Calculations on Zr$_2$Al$_3$C$_4$ [P6$_3$/mmc] ([0001]–[11$\bar{2}$0] shear strain: +3%) with PBEsol yield a density of states N(E) averaged over approximately E$_F$ ± 0.4 eV of 0.112 states/eV per atom, an E$_{strain}$ of 5.701 meV atom⁻¹ and a shear stress of 5.143 GPa. With PBE+D3(BJ), we obtain for SnCSi$_2$O$_8$ [C2] (biaxially strained by +3% in the (010) plane) an effective mass of electrons of 0.72 m_0. Calculations on Os [P63/mmc] (at 2 GPa) with PBEsol yield a mean atomic volume of 13.8 Å3/atom. Measurements on Os (P63/mmc) at ambient pressure find a volume of 13.99 Å³/atom (diffraction). Calculations on Ti$_3$TaCo$_{12}$ [R$\bar{3}$m] with EAM (force field) yield a c$_{44}$ of 52.72 GPa. Calculations on YLuAl2O6 [No. 164] with LDA (remark: doubtful: it includes the strain energy of another functional's geometry) yield a ΔE$_f$ of -3.60 eV atom⁻¹. Calculations on antiperovskite ZnCNi$_3$ with PBE yield a volumetric mass density of 7.844 g/cm^3, a mean nearest-neighbor separation of 2.042 Å, a cell parameter a of 3.772 Å and an average distance from the Zn site to its 12 nearest neighbors of 2.667 Å. Calculations on TaNb$_3$C$_4$ [R$\bar{3}$m] (at the lattice parameters of TaNb$_3$N$_4$) with r2SCAN+SOC yield a density of states N(E) averaged over approximately E$_F$ ± 0.2 eV of 0.335 states/eV per atom. With revPBE, we obtain for WTa$_3$O$_8$ [Cmmm] (biaxially strained by +3% in the (001) plane) a density of states N(E) averaged over approximately E$_F$ ± 0.4 eV of 0.415 states/eV per atom. With LDA, we obtain for Nb$_2$AlC MAX phase [P6$_3$/mmc] (P = 12 GPa) a mean atomic volume of 13.4 Å3/atom. Calculations on Al$_3$PAs$_2$ [I$\bar{4}$m2] with r2SCAN+rVV10 yield a bulk modulus B$_0$ of 83 GPa. Calculations on Ga$_4$P$_3$As [Cm] (-1.5% axial strain in the [010] direction) with SCAN (remark: doubtful) yield an effective mass of electrons of 0.19 m_0. With PBE, we obtain for Ta$_2$NbMoCo$_8$ [P3m1] (-1.6% axial strain in the [0001] direction) a density of states N(E) averaged over approximately E$_F$ ± 0.4 eV of 1.453 states/eV per atom, a spin polarisation near the Fermi level of -11.17 %, a largest atomic spin magnetic moment of 1.168 μB, an E$_{strain}$ of 3.180 meV atom⁻¹ and a uniaxial stress (+ tensile, − compressive) of -5.179 GPa. Calculations on Ir2TlPb2 [P-3m1] with TPSS (remark: doubtful: it includes the strain energy of another functional's geometry) yield a ΔE$_f$ of 0.33 eV atom⁻¹. Calculations on NaPbV$_2$F$_9$ [C2/c] with PBE+U yield a ΔE$_f$ of -3.09 eV atom⁻¹. Calculations on Ruddlesden-Popper Ba$_2$SnO$_4$ [I4/mmm] with PBE yield a mean atomic volume of 17.0 Å3/atom. In the lab, it shows a volume of 16.17 Å³/atom (diffraction). Calculations on Pt$_5$TlSi [P4/mmm] (biaxially strained by +0.75% in the (001) plane) with SevenNet-0 (machine-learned potential) yield an E$_{strain}$ of 0.974 meV atom⁻¹ and an avg. in-plane stress (+ = tension) of 1.219 GPa. With PBEsol, we obtain for zinc-blende HgSe [F$\bar{4}$3m] (P = 2 GPa) a mean atomic volume of 27.8 Å3/atom. As measured, HgSe (F-43m) at ambient pressure has a volume of 28.15 Å³/atom (diffraction). With r²SCAN, we obtain for K2Ti4Mn2O13 [C2/m] a largest atomic spin magnetic moment of 2.830 μB. With PBE, we obtain for L12 Fe$_3$Ga (-2.4% axial strain in the [001] direction) a mean atomic volume of 12.2 Å3/atom. When unstrained Fe3Ga (Pm-3m) is measured, the volume is 12.67 Å³/atom (diffraction). Calculations on TiSiO4 [C2221] with SevenNet-0 (machine-learned potential) (remark: without LO-TO splitting) yield a highest phonon wavenumber at q = 0 (without LO–TO splitting) of 1141 1/cm. With LDA, we obtain for 4H-SiC a hole effective mass (harmonic mean over directions) of 0.645 m_0. In the lab, SiC (P63mc) shows a hole mass of 1 m_e (4H, density-of-states). Calculations on Ga$_2$In$_2$AsSb$_3$ [Pm] (biaxially strained by -3% in the (100) plane) with rSCAN yield a calculated band-gap energy of 0.00 eV. Calculations on rock-salt TaC [Fm$\bar{3}$m] with PBEsol yield a density of states N(E) averaged over approximately E$_F$ ± 0.2 eV of 0.312 states/eV per atom, a mean carrier speed at the Fermi energy of 9.634 10⁵ m/s, a G$_{Hill}$ of 229.1 GPa, an E$_{Hill}$ of 563.0 GPa, a c$_{11}$ of 775.4 GPa and a c$_{12}$ of 131.6 GPa. In experiments on it, the shear modulus is 221 GPa, the Young's modulus is 550 GPa, the C11 is 595 GPa (B1, single crystal, ultrasonics) and the C12 is 150 GPa (B1, single crystal, neutron data). Calculations on TaWCN [Pmm2] with PBEsol (remark: doubtful: it includes the strain energy of another functional's geometry) yield a ΔE$_f$ of -0.81 eV atom⁻¹.